Simulation summary

According to PET-OMat-S (machine-learned potential), Fe5Co2Pd3 intermetallic (space group P4/mmm) has a formation energy from the elements of -0.03 eV atom⁻¹. According to DFT-PBE, TiSnSiO6 (space group P1) has a ρ_calc of 3.147 g/cm^3, an average nearest-neighbor distance of 1.736 Å, a unit cell dimension a of 5.279 Å, a unit-cell parameter b of 5.395 Å, a cell parameter along the c axis of 5.968 Å and an avg. distance from Si to its 4 NNs of 1.650 Å. At the DFT-PBEsol level, Cd3HgSe4 (space group P-43m) (remark: doubtful: it includes the strain energy of another functional's geometry) shows a formation energy from the elements of -0.45 eV atom⁻¹. At the DFT-PBE level, B20 RuGe (remark: doubtful: the gap is so narrow that the bands may be crossed or inverted) shows a computed direct band gap of 0.235 eV. As measured, it has a band gap of 0.15 eV (B20 cubic, ceramic, electrical resistivity). According to DFT-PBE, gallium at the lead position in PdPb2 intermetallic (space group I4/mcm) (sublattice concentration 1/16) has a unit cell dimension a of 6.971 Å, a cell parameter along the c axis of 5.927 Å, a ⟨d_NN⟩ (dopant site, 15-fold coordination) of 3.395 Å and a volume change per atom of -1.543 %. At the DFT-PBEsol level, arsenic at the silicon position (site 2 of 5) in ordered TiSi0.875Ge0.125 (space group C2/m) (sublattice concentration 1/14) shows a ΔE_sub of 0.00 eV. According to MACE-MPA-0 (machine-learned potential), Nb2Ta2CN2 (space group F222) has an atomic volume of 12.1 Å^3/atom. At the DFT-PBEsol level, a (001) slab of Pb3SeTe2 (space group Immm) (d_slab = 13.4 Å) shows a surface energy of 0.37 J m⁻².